DFT results

With DFT (PBEsol), we obtain for a neutral N vacancy (site 2 of 2) in In6N2P3Sb in Pm (24-atom cell, from the pure elements) an energy of formation of 0.7 eV. Calculations on the (101̄0) surface of α-UO₃ in P3̄m1 (19.5 Å thick film) with rVV10+U yield an E_vac − E_VBM of 7.6 eV. With DFT-LDA, we obtain for W4S6TeSe in Pm a directional harmonic mean hole mass ⟨1/mh*⟩⁻¹ of 0.802 mₑ. Calculations on Zn₆S₂Te₃Se in P1 with PET-MAD-S 1.6 (machine-learned potential) yield an enthalpy of formation of -0.8 eV atom⁻¹. Calculations on ordered Cu₂Si₀.₅Ge₀.₅ in Imma with BLYP yield a density of states within about 0.4 eV of the Fermi energy of 0.329 states/eV per atom. In the lab, Ca3SiO (Imma) shows a band gap of 0.87 eV (powder, diffuse reflectance). Calculations on Ca₃SiO in Imma with mTASK yield a computed electronic band gap of 1.0 eV. With DFT (PBEsol), we obtain for a slab cut parallel to the (101̄0) plane of Sc₃Ru₂Ir (roughly 8 Å in thickness, a {211} face of the cubic parent, outermost iridium substituted with platinum) an electron work function of 3.7 eV. With PET-OMAD-S (machine-learned potential), we obtain for an Al-on-Mg substitution (AlMg) (13-fold site) in Mg₅Pd₂Cu in Pbam (sublattice concentration 1/20) an energy of substitution of -0.4 eV. With r2SCAN meta-GGA, we obtain for Bi substituting for Hg in Cd5HgS4Se2 in P3m1 (1 in 4) an a of 4.244 Å, a unit-cell parameter c of 20.82 Å, a ⟨dNN⟩ (dopant site, 4-fold coordination) of 2.760 Å and a relative variation of the volume per atom of 1.671 %. With SevenNet-0 (machine-learned potential), we obtain for the (100) surface of Pd7ZnSb2As2 in I4/mmm (8.0 Å film) a surface energy γ of 0.8 J/m2. With HSE06 hybrid DFT, we obtain for Ge substituting for Sn in CdSnO3 in Pnma (1 in 8) an energy of substitution of 0.4 eV. With r2SCAN+D4, we obtain for a Se-on-I substitution (SeI) (site 2 of 2) in Cs₄AgI₃ in Cmmm (sublattice concentration 1/12) a cell spin magnetic moment of 1 Bohr magnetons and a maximum spin magnetic moment on a single atom of 0.407 Bohr magnetons. With WC, we obtain for the (110) surface of AgTeSe₄ in P2/c (4.0 Å thick film) an electron work function of 4.9 eV. Calculations on a S-on-P substitution (SP) in Zr₄CuP in P4/mcc (sublattice concentration 1/4) with DFT (PBEsol) yield an energy of substitution of -0.1 eV. With r2SCAN+SOC, we obtain for Zr substituting for Sc in LaSc2Zn in P4/mmm (1 in 16) (remark: doubtful: it includes the strain energy of another functional's geometry) an energy of substitution of 0.3 eV. With PBEsol+DMFT, we obtain for ScIrCoIn in F4̄3m a computed electronic band gap of 0.0 eV.